Computed values

- FeSi-type rhodium germanide(210) surface: r2SCAN surface formation energy 1.39 J/m²
- InSbS4 (I-4): a fit to the RPA's screening (on r2SCAN's bands) range-separation parameter μ 1.20 Å⁻¹
- rhombohedral zirconium tin sulfide (ZrSn15S32) (R-3m, No. 166): r2SCANh E_f -0.56 eV/atom
- cubic scandium iridium oxide (Sc2Ir2O7) (Fd-3m, No. 227): r2SCAN shear modulus 99 GPa, modulus of elasticity in tension 259 GPa
- RbCdGeAs2 (P-1), (100) surface: r2SCAN ionisation energy 2.37 eV
- monoclinic InSSe (P21/c, No. 14): r2SCAN+rVV10 E_f -0.52 eV/atom
- tetragonal titanium vanadium nitride (TiVN) (P4/nmm, No. 129): phonons alone in r2SCAN, at 300 K mean free path of conduction electrons at 300 K with the r2SCAN meta-GGA 8.0 nm
- orthorhombic Mg-W-Rh compound MgW15Rh48 (Fmm2, No. 42): r2SCAN net spin moment 0.00 μ_B/atom
- rhombohedral AgAsO3(11-23) surface (R-3, No. 148): r2SCAN surface formation energy 0.53 J/m²
- ZrNiGe (Pnma): r2SCAN lowest formation energy of an AB + BA antisite defect pair 2.53 eV
- monoclinic O14PtSi2Sr8 (C2, No. 5): r2SCAN ρ 5.35 g/cm^3, energy above the convex hull of competing phases 3 meV atom⁻¹, E_coh 5.70 eV/atom
- Ba3SiI2 (Fddd): r2SCAN+rVV10 volume per atom 43.4 Å3/atom [measured: volume 43.50 Å³/atom (diffraction)]
- monoclinic ruthenium molybdenum nitride (RuMo17N36) (Cm, No. 8): r2SCAN volume per atom 9.5 Å3/atom
- rhombohedral strontium scandium oxide (Sr3Sc4O9) (R3, No. 146): an estimate of Ce³⁺'s light (PBEsol ΔSCF and a learned potential's force constants) estimated ΔE_Stokes(Ce³⁺) 0.42 eV, estimated FWHM of each of the two Ce³⁺ emission bands at 300 K 268 meV
- orthorhombic Sr-Pt-Cu compound Sr2Pt5Cu5 (Pmmm, No. 47): r2SCAN K0 139 GPa
- rhombohedral C3PTi4 (R-3m, No. 166): r2SCAN shear modulus 157 GPa, modulus of elasticity in tension 380 GPa